Simulation summary

Calculations on Al4CN2O in I-42m with r²SCAN yield an a-axis lattice constant of 4.387 Å, a c of 8.954 Å, a crystal density of 3.159 g/cm^3 and a mean nearest-neighbour (NN) spacing of 1.906 Å.
Calculations on Sr6SiGeO2 in Imm2 (at a pressure of 1.5 GPa) with r²SCAN yield an a-axis lattice constant of 7.045 Å, a b lattice parameter of 9.986 Å, a c of 7.092 Å, a crystal density of 4.383 g/cm^3, a mean nearest-neighbour (NN) spacing of 2.647 Å and a shortest center-to-vertex distance in the Ge coordination polyhedron of 3.147 Å.
Calculations on intermetallic Pd2Ag2Al in I4/mmm with r²SCAN yield an a-axis lattice constant of 2.910 Å, a c of 18.32 Å, a crystal density of 9.755 g/cm^3, a mean nearest-neighbour (NN) spacing of 2.696 Å, a shortest center-to-vertex distance in the Pd coordination polyhedron of 2.571 Å and a longest Pd–X distance (X = first-shell neighbor) of 3.084 Å.
With r²SCAN, we obtain for intermetallic TiPtNi2 in P4/mmm an a-axis lattice constant of 3.707 Å, a c of 3.692 Å, a crystal density of 11.79 g/cm^3 and a mean nearest-neighbour (NN) spacing of 2.616 Å.
With r²SCAN, we obtain for HfRuRhGa in F-43m an a-axis lattice constant of 6.233 Å, a crystal density of 12.40 g/cm^3, a mean nearest-neighbour (NN) spacing of 2.699 Å, a shortest center-to-vertex distance in the Rh coordination polyhedron of 2.699 Å and a longest Rh–X distance (X = first-shell neighbor) of 2.699 Å.
Calculations on InGaO3 in Cmc21 (-0.75% uniaxial strain along [100]) with r²SCAN+D3(BJ) yield an a-axis lattice constant of 3.235 Å, a b lattice parameter of 14.79 Å, a c of 5.150 Å, a crystal density of 6.268 g/cm^3, a mean nearest-neighbour (NN) spacing of 1.908 Å and a shortest center-to-vertex distance in the Ga coordination polyhedron of 1.804 Å.
With r²SCAN+rVV10, we obtain for SnGe2Sb2Te6 in R3m an a-axis lattice constant of 4.252 Å, a c of 64.50 Å, a crystal density of 6.282 g/cm^3, a mean nearest-neighbour (NN) spacing of 2.938 Å, a shortest center-to-vertex distance in the Ge coordination polyhedron of 2.814 Å and a longest Ge–X distance (X = first-shell neighbor) of 2.816 Å.
As measured, CoB (Pnma) has a = 5.243, b = 3.037, c = 3.948 Å (diffraction, on the paper's own axes). As measured, unstrained CoB (Pnma) has a density of 7.25 g/cm³ (single crystal, 291 K, specific gravity). Calculations on the cobalt boride CoB in Pnma ((010) plane strained biaxially by +1.5%) with r²SCAN yield an a-axis lattice constant of 5.190 Å, a b lattice parameter of 3.004 Å, a c of 3.940 Å, a crystal density of 7.541 g/cm^3, a mean nearest-neighbour (NN) spacing of 1.957 Å and a shortest center-to-vertex distance in the B coordination polyhedron of 1.823 Å.